MoO2 (P63/mmc, No. 194) / PBE+D3(BJ) / V/N 11 Å^3/atom [lab value: MoO2 (P21/c): volume = 10.83 Å³/atom (diffraction)]
In2Hg (I4/mmm, No. 139) / DFT-PBEsol / calculated bandgap 0.0 eV